Calculations on the (10-17) surface of Rh2ZnTe (R-3m) with RPBE yield a RPBE ΔE_ads(*H) of -0.40 eV, a RPBE adsorption energy of OOH of 3.61 eV and a ΔE_H* − ΔE_OOH* from RPBE of -4.01 eV.

With r²SCAN, we obtain for LaMn₂Ge₂ (I4/mmm) a maximum on-site magnetic moment of 3.72 μB, a saturation magnetisation μ_0M_s of 0.00 T, an absolute DOS spin polarization at EF of 0.00 % and an energy change from FM to the most stable non-FM ordering of -113 meV per magnetic atom. Measurements on it find an ordered moment of 3.13 μB (ThCr2Si2-type tetragonal, for Mn, 28 K, powder neutron diffraction) and a net moment of 0.624 μB/atom (roughly, the net moment of a noncollinear order, at 10 K, by SQUID magnetometry, on a single crystal).

Calculations on Hf4TlC2Bi3 (Amm2) with r²SCAN yield a maximum on-site magnetic moment of 0.28 μB, a saturation magnetisation μ_0M_s of 0.00 T and an absolute DOS spin polarization at EF of 0.00 %.

Calculations on Na₄Sn₃GeP₄ (112̄0) (R3m) with r²SCAN+rVV10 yield a surface energy per unit area of 0.81 J/m2.

Calculations on BaIn₄O₇ (110) (C2/c) with r²SCAN yield a surface energy per unit area of 0.92 J/m2.

With a learned potential, on slabs that it relaxed and DFT didn't, we obtain for K₃Mo₄O₁₂ (R3̄) an average surface energy of the equilibrium crystal shape from slabs relaxed with a machine-learned potential rather than DFT of 0.29 J/m2, a surface area share of the dominant form in the equilibrium morphology (slabs relaxed by ML potential, not DFT) of 82 %, a flatness of the equilibrium crystal shape from slabs relaxed with a machine-learning potential rather than DFT of 1, a Wulff shape elongation (MLIP-relaxed slabs, no DFT relaxation) of 2.58 and a Wulff particle sphericity Ψ (surface slabs relaxed by a machine-learning force field, not DFT) of 0.79.

Calculations on InGa₂AlO₆ (110) (C2/c) with r²SCAN yield an IP of 6.96 eV.

Calculations on Cu3Au-type MnNi₃ (transition: Curie) with r²SCAN linear response yield a mean-field TC from linear-response exchange parameters of 1801 K, a θCW (linear response) of 1801 K and a magnon band width W_mag (linear-response method) of 242 meV.

With r²SCAN+rVV10, we obtain for NaPaO3 (P4/nmm) an elastic shear modulus of 40 GPa and a Young modulus of 109 GPa.

With r²SCAN, we obtain for Co2GeAs3 (P21) (remark: the magnetic order is undecided) a magnetic moment of 0.00 μB per atom.

Calculations on Ni4Al2Ti9O25 (P21/m) with r²SCAN+U yield a bulk modulus of 187 GPa.

With r²SCAN, we obtain for Fe₃Ni₅Si (P4/mmm) a D_calc of 7.84 g/cm³, an energy above the convex hull of competing phases of 90 meV/atom, a cohesive energy (E_coh) of 4.81 eV atom⁻¹ and a density of states at the Fermi level of 0.50 per eV per atom.

With r²SCAN, we obtain for ThAl₂Ge₂ (011̄2) (P3̄m1) an electron work function of 3.81 eV.

Calculations on SrBeI₄ (100) (I4₁/amd) with r²SCAN+rVV10 yield an IP of 6.48 eV.

Calculations on Mg₁₁Hg₄SnTe₁₆ (P4̄m2) with HSEsol yield a magnetic moment of 0.00 μB per atom.

With r²SCAN0, we obtain for TlAg7Bi8F32 (P4/mmm) a D_calc of 7.30 g/cm³ and an energy above the convex hull of competing phases of 26 meV/atom.

With r²SCAN+rVV10, we obtain for CuHgZnAlTe₄ (010) (Pc) an IP of 5.11 eV.

Calculations on HgZnSi₂As₄ (I4̄) with r²SCAN yield a bulk modulus of 73 GPa.

With r²SCAN, we obtain for HfW₈Al (P4/m) (element: Al) a γ (most stable face and termination) of 2.02 J/m2, a work function of the most stable termination of the lowest-energy surface of 4.11 eV and an Al fraction of the lowest-energy surface in top view of 68 %.

Calculations on HfICl₂ (Pmmn) with r²SCAN+rVV10 yield a theoretical minimum vertical gap between the valence and conduction bands of 0.55 eV.

Calculations on AgIn3P2Te2 (P-4m2) with HSE06+D3 yield a theoretical band gap of 0.88 eV.

Calculations on LiCaYMgS₄ (P2/m) with r²SCAN+rVV10 yield a total (electronic + ionic) dielectric constant ε0 for screening of a point charge of 14.7.

With r²SCAN+rVV10, we obtain for LaBi₃S₈ (311) (Cm) a surface energy per unit area of 0.55 J/m2.

With r²SCAN, we obtain for the (0001) surface of Mg2PI (P-3m1) a surface energy per unit area of 0.02 J/m2.

With r²SCAN+rVV10, we obtain for VMnP (111) (P4/nmm) a surface energy per unit area of 1.92 J/m2.

Calculations on a neutral O vacancy in Zn3TeO6 (R-3) (O-rich) with r²SCAN yield a ΔEf of 2.65 eV.

Calculations on CaGd₃Y₄N₈ (I4/mmm) with r²SCAN yield an elastic shear modulus of 103 GPa and a Young modulus of 254 GPa.

With r²SCAN, we obtain for Ti2BC (C2/m) a D_calc of 4.58 g/cm³, an energy above the convex hull of competing phases of 19 meV/atom, a cohesive energy (E_coh) of 6.76 eV atom⁻¹ and a density of states at the Fermi level of 0.29 per eV per atom.

Calculations on Co₅Al₃ (P4/mmm) with r²SCAN yield a maximum on-site magnetic moment of 2.20 μB, a saturation magnetisation μ_0M_s of 0.76 T, an absolute DOS spin polarization at EF of 6 % and an energy change from FM to the most stable non-FM ordering of 16 meV per magnetic atom.

Calculations on ScMn2Fe4In2Sn4 (Cmmm) with r²SCAN yield an E_f of -0.12 eV atom⁻¹.

Calculations on FeAl₇(BAs₄O₁₆)(AsO₄)₅ (C2) with r²SCAN+U (remark: the magnetic order is undecided) yield a magnetic moment of 0.09 μB per atom.

Calculations on Ti₃WN₅ (Cmmm) with r²SCAN yield a theoretical band gap of 0.00 eV.